Computed values

ordered Cs0.25Rb0.25Li0.5Br0.75Cl0.25 [Amm2] was studied in HSE06, where its volume per atom equals 32.5 Å^3/atom.
Within r2SCAN+D3(BJ), Cl4O4ScV3 [Fmm2] is found to have a volume per atom of 16.8 Å^3/atom.
ordered Ba2SiSe1.5S2.5 [P1] was studied in r2SCAN, where its volume per atom equals 28.6 Å^3/atom.
InGaF6 [R-3] was studied in r2SCAN, where its volume per atom equals 13.0 Å^3/atom.
AuPd [P-6m2] was studied in LDA, where its volume per atom equals 15.5 Å^3/atom.
AgI4Li2Na [I-42m] was studied in optB88-vdW, where its volume per atom equals 36.5 Å^3/atom.
ordered Ti0.25Zr0.75S0.25Se1.75 [P3m1] (biaxial ε_∥ = +0.5%, (0001) plane) was studied in r2SCAN+D3(BJ), where its volume per atom equals 24.5 Å^3/atom.
Pt4ScSr2YZn2 [C222] was studied in r2SCAN+rVV10, where its volume per atom equals 21.7 Å^3/atom.
Within r2SCAN, SnZrBr6 [R-3] is found to have a volume per atom of 32.8 Å^3/atom.
Within r2SCAN, Al2S2Te [I41md] is found to have a volume per atom of 25.8 Å^3/atom.
Within PBEsol, LaNi2Ti [Amm2] is found to have a volume per atom of 17.5 Å^3/atom.
Within HISS+SOC, ordered In0.5Ga0.5As0.5Sb0.5 [P4mm] (biaxial ε_∥ = +1.5%, (001) plane) is found to have a volume per atom of 26.1 Å^3/atom.
BaB2GeO6 [R-3] (+0.75% uniaxial strain along [0001]) was studied in TM, where its volume per atom equals 11.8 Å^3/atom.
F6LiRbZr [P312] was studied in PBEsol, where its volume per atom equals 17.2 Å^3/atom.
AuNb4 [I4/m] was studied in r2SCAN+SOC, where its volume per atom equals 17.9 Å^3/atom.
Within SevenNet-0 (machine-learned potential), VNi2 [Cmcm] is found to have a volume per atom of 11.4 Å^3/atom. When VNi2 (Immm) is measured, the volume is 11.57 Å³/atom (diffraction).